AuPd6Sc in P4/mmm was studied in r2SCAN, where its bulk modulus equals 168 GPa.
Experiment gives Sr2SnO4 (I4/mmm) a bulk modulus of 122 GPa (powder, synchrotron XRD in a diamond anvil cell). Within r2SCAN, Ruddlesden-Popper Sr2SnO4 in I4/mmm is found to have a shear modulus of 72.1 GPa, a Young's modulus of 182 GPa, a Poisson ratio of 0.26, a density of 5.72 g/cm³, a hydrostatic bulk modulus of 126 GPa and a universal anisotropy index of 0.13.